compound  symmetry  case  experimental value  method  calculated bandgap [eV]
S4Se3TeTi4  No. 156  -  -  LDA  0.00
LaNb2O14Y5  No. 12  -  -  PBE0@PBE  5.58
B1 BrRb  -  -  band gap 7.4 eV (rocksalt)  HSE06  5.42
Bi2GeSe2Te2  No. 160  2D slab, 1 layer  -  vdW-DF-C09  0.70
rock-salt MgTe  -  (1 1 0) facet, 12.5 Å film  bulk MgTe (phase not stated): band gap 3.49 eV  PBE0@PBE  1.96
AuCsO  No. 63  (1 0 0) facet, 11.6 Å film  -  PBE  1.19
GeSi5  No. 156  (11-20) facet, 3.9 Å film, hydrogen-capped  -  optB88-vdW  2.20
tetragonal BaO2  No. 139  -  -  LDA  2.05
Co3Mn  No. 47  -  -  PBE  0.00
Ge2SnSiO8  Immm  -  -  HSE06@PBE  3.78
alpha-PbO2-type GeO2  Pbcn  -  GeO2 (rutile, P42/mnm): band gap 4.68 eV  HSE06@PBE  3.54
CsKS  No. 216  (1 1 0) facet, 8.2 Å film  -  HSE06@PBE  2.52
HfZrGe2O8  I-4m2  -  -  HSE06  5.81
MgO2Zn  No. 31  (1 0 0) facet, 5.0 Å film  Mg0.5Zn0.5O (alloy): band gap 4.5 eV (film)  PBE  2.22
cuprite (Cu2O)  -  (1 1 1) facet, 5.0 Å film  bulk Cu2O (cuprite, Pn-3m): band gap 2.17 eV  HSE06  2.03
ZrTa2C3  P-3m1  -  -  PBEsol  0.00
lonsdaleite (C)  No. 194  (10-11) facet, 8.7 Å film, hydrogen-capped  bulk C (phase not stated): band gap 5.47 eV (indirect)  PBE0@PBE  3.80
Heusler MgNi2Sn  -  (1 1 0) facet, 8.7 Å film  -  revPBE  0.00
CuInO8W2  No. 15  -  -  HSE06  1.52
GaInN2  No. 115  -  In0.5Ga0.5N (alloy, wurtzite, P63mc): band gap 1.75 eV (film, 295 K, optical absorption)  HSE06  1.42
SSe3Zr2  No. 8  2D slab, 3 layers  -  rev-vdW-DF2  0.36
L12 Ni3Pd  No. 221  (1 1 1) facet, 6.3 Å film  -  AM05  0.00
bct Sn  No. 139  (1 1 0) facet, 10.0 Å film  bulk Sn (α, Fd-3m): band gap 0.0 eV (0 K)  PBEsol  0.00
InSbSe3  No. 160  -  InSbSe3 (α, orthorhombic): band gap 1.1 eV  PBE+D4  0.35